Calculated properties

Q: What does r²SCAN give for ScNaTe2 (space group No. 164) (remark: doubtful: two programs disagree under PBEsol)?
A: The lattice thermal conductivity κ_L along c at room temperature is 1.400 W/m·K.

Task: estimate the r²SCAN result for InAl3As4 (space group No. 160) (remark: doubtful).
Answer: lattice thermal conductivity κ_L along c at room temperature 13.85 W/m·K

Q: What does r²SCAN give for HgGa4As4S (space group No. 160) (remark: doubtful)?
A: The lattice thermal conductivity κ_L along c at room temperature is 1.879 W/m·K.

Task: estimate the r2SCAN+D3(BJ) result for 2H-WSe2 (space group No. 194) (+4.5% shear deformation between [11-20] and [0001]) (remark: doubtful: two programs disagree under rVV10).
Answer: lattice thermal conductivity κ_L along c at room temperature 2.016 W/m·K
In the lab, unstrained WSe2 (P63/mmc) shows a thermal conductivity of 2.45 W/(m K) (along c, 295 K, time-domain thermoreflectance).

Q: What does r²SCAN give for Ag2InGaS4 (space group No. 121) (remark: doubtful: two programs disagree under PBEsol)?
A: The lattice thermal conductivity κ_L along c at room temperature is 0.783 W/m·K.

Q: What does r²SCAN give for HgZnTe2 (space group No. 122) (remark: doubtful)?
A: The lattice thermal conductivity κ_L along c at room temperature is 1.447 W/m·K.

Task: estimate the PBEsol result for Li2BaSe2 (space group No. 164) (remark: doubtful: two programs disagree under PBEsol).
Answer: lattice thermal conductivity κ_L along c at room temperature 4.954 W/m·K

Q: What does PBEsol give for tetragonal SiS2 (space group No. 122) (remark: doubtful: two programs disagree under PBEsol)?
A: The lattice thermal conductivity κ_L along c at room temperature is 12.45 W/m·K.

Task: estimate the r²SCAN result for MgHg2Se3 (space group No. 186) (remark: doubtful).
Answer: lattice thermal conductivity κ_L along c at room temperature 0.492 W/m·K

Q: What does PBEsol give for In4AlAsBi4 (space group No. 160) (remark: doubtful)?
A: The lattice thermal conductivity κ_L along c at room temperature is 1.833 W/m·K.

Task: estimate the PBEsol result for TiSi4C5 (space group No. 160) (remark: doubtful).
Answer: lattice thermal conductivity κ_L along c at room temperature 35.24 W/m·K

Q: What does PBEsol give for Ga3AsBi2 (space group No. 156) (remark: doubtful; metallic, and in good metals electrons carry most of the heat; the lattice part leaves out scattering by electrons, so may be too high)?
A: The lattice thermal conductivity κ_L along c at room temperature is 6.102 W/m·K.

Task: estimate the r²SCAN result for Sn2Ge3 (space group No. 166) (remark: doubtful).
Answer: lattice thermal conductivity κ_L along c at room temperature 7.921 W/m·K

Q: What does r²SCAN give for InGa2AlO6 (space group No. 148) (pressurized to 10 GPa) (remark: doubtful)?
A: The lattice thermal conductivity κ_L along c at room temperature is 8.333 W/m·K.

Task: estimate the r²SCAN result for In2Ga3AlP6 (space group No. 156) (remark: doubtful).
Answer: lattice thermal conductivity κ_L along c at room temperature 24.79 W/m·K

Task: estimate the PBEsol result for ZnSiN2 (space group No. 166) (pressurized to 6 GPa) (remark: doubtful).
Answer: lattice thermal conductivity κ_L along c at room temperature 7.861 W/m·K